DFT results

compound; symmetry; system; expt.; functional; remark; result
trigonal Li6PN; P-3m1, no. 164; 2:2 superlattice; -; AK13; -; "mean electronic relative permittivity 5.556; long-wavelength refractive index (mean over directions) 2.357"
trigonal RuNb2HfN4; P3m1, no. 156; -; -; LDA; -; density of states within about 0.2 eV of the Fermi level 0.386 states/eV per atom
tetragonal VAgBeO4; I-4, no. 82; -; -; PBEsol; -; electron effective mass 1.80 m_e
rhombohedral LuOH; R-3m, no. 166; -; -; HSE06; -; electron effective mass 0.70 m_e
trigonal Ge2P2Te5; P-3m1, no. 164; -; -; LDA; -; formation energy 0.06 eV/atom
orthorhombic CuIrSr2N2; Pmmm, no. 47; constrained to the Ca2IrCuN2 lattice; -; MACE-MPA-0 (machine-learned potential); without LO-TO splitting; highest zone-center phonon 640 cm-1
rhombohedral LuCaSe2; R-3m, no. 166; -; -; r²SCAN; -; computed band gap 0.00 eV
monoclinic ZrLi2KCsSe4; P2, no. 3; -; -; r2SCAN+D3(BJ)-ATM; doubtful: it includes the strain energy of another functional's geometry; formation energy -1.52 eV/atom
cubic ZrS2 (zirconium disulfide); Fd-3m, no. 227; constrained to the TiS2 lattice; unstrained ZrS2 (phase not stated): band gap = 1.7 eV (bulk); HSE06; -; computed band gap 0.44 eV
monoclinic NiCo3Fe2; C2/m, no. 12; -; -; PBEsol+DMFT; -; computed band gap 0.00 eV
orthorhombic AlCu2Au; Pmmm, no. 47; constrained to the AuCu2Zn lattice; -; HSE12s+SOC; doubtful: the k-mesh, or the interpolation on it, may be too coarse; "density of states within about 0.2 eV of the Fermi level 0.229 states/eV per atom; mean Fermi velocity 11.21 10⁵ m/s"
cubic Zn2TiMg; Fm-3m, no. 225; -; -; HSE12; -; lowest optical phonon at the zone centre (negative if imaginary) 143.3 cm⁻¹
orthorhombic GaP (gallium phosphide); Cmc21, no. 36; -; GaP (F-43m): volume = 20.24 Å³/atom (diffraction); PET-OMAD-S (machine-learned potential); -; volume 20.1 Å³/atom
cubic Tl2MoNaF6; Fm-3m, no. 225; -; -; PBEsol; -; magnetic moment 0.30 μB/atom
rhombohedral Li2RbAs; R3m, no. 160; -; -; PBEsol; doubtful; lattice thermal conductivity along the c axis at 300 K 1.596 W/(m K)
tetragonal GaRbO2; I-42d, no. 122; -; -; r²SCAN; -; formation energy -2.03 eV/atom